First-principles data

orthorhombic Y2Co3 (Immm) by DFT (PBE) -> largest atomic moment 1.36 μB, magnetisation 0.00 T, size of the spin polarisation at Fermi level 0.0 %, lead of parallel spins over the best other order -2 meV per magnetic atom
orthorhombic LiOsO3 (Pmma) by r2SCAN meta-GGA -> density 7.79 g/cm³, energy above competing phases 87 meV/atom, cohesive energy 5.07 eV/atom, states at Fermi level 0.27 per eV per atom
monoclinic Ge(NH3)Br2 (P2_1/m) by r2SCAN+D4 -> formation energy -0.54 eV per atom
YThFe4 (F-43m) by r2SCAN meta-GGA -> magnetic moment 1.24 μB per atom
TlHgF3 (Pm-3m) by r2SCAN meta-GGA -> electronic permittivity by r2SCAN 3.45
orthorhombic LiMgN by DFT (PBE) -> formation energy -0.63 eV per atom
TlFe2S2 (I4/mmm) by r2SCAN meta-GGA -> volume 19.7 Å³ per atom
Na2In2GeS6 (I-42d), compare: mixture by DFT (PBEsol) -> volume in PBEsol 26.28 Å³ per atom, formation energy in PBEsol -0.722 eV per atom; vs experiment: Na2In2GeS6 (Cc): volume = 25.07 Å³/atom (293 K, diffraction)
Fe2O3 (Pnma) by r2SCAN+U+rVV10 -> magnetic moment 0.00 μB per atom; vs experiment: Fe2O3 (maghemite): saturation moment per atom = 0.472 μB (powder)
orthorhombic UFeSi2 (Immm) by r2SCAN meta-GGA (remark: the magnetic order is undecided) -> magnetic moment 0.27 μB per atom
monoclinic RbLiTeO4 (P2_1/m) by HSE06 hybrid DFT -> calculated band gap 3.79 eV
Rh2Sb (Pnma) by DFT (PBE) -> shear modulus 50.6 GPa, Young's modulus 138 GPa
hexagonal BaAgSb (P6_3/mmc) by r2SCAN meta-GGA -> magnetic moment 0.00 μB per atom
orthorhombic La2(CN2)NCl (Cmmm) by DFT (PBE) -> formation energy -1.37 eV per atom
Cs2AgGaBr6 (R-3m) by r2SCAN+rVV10 -> density 4.82 g/cm³, energy above competing phases 39 meV/atom, cohesive energy 2.98 eV/atom
tetragonal BaPd2Sb2 (P4/nmm) by r2SCAN+rVV10 -> magnetic moment 0.00 μB per atom
orthorhombic NaLi2F3 (Cmc2_1) by r2SCAN meta-GGA -> magnetic moment 0.00 μB per atom
LiSr2AlGe2 (P-6m2) by r2SCAN meta-GGA -> magnetic moment 0.00 μB per atom
orthorhombic CrOBr (Pmmn) by r2SCAN meta-GGA -> calculated least direct gap 1.57 eV
Rb2NaScCl6 (Fm-3m) by r2SCAN+rVV10 -> formation energy -2.42 eV per atom
rhombohedral K3Na2Se4I (R3m) by derived from HSE06 under pressure (with r2SCAN+rVV10's cells and pressures) -> size of the slope of the HSE06 band gap with the logarithm of the volume 0.00 eV
Na3SbO4 (P2/c) by HSE06 hybrid DFT -> calculated least direct gap 4.21 eV
wurtzite CoO by r2SCAN+U -> volume 11.9 Å³ per atom; vs experiment: CoO (Fm-3m): volume = 9.68 Å³/atom (diffraction)
tetragonal ScCoC2 (P4/nmm) by DFT (PBE) -> magnetic moment 0.00 μB per atom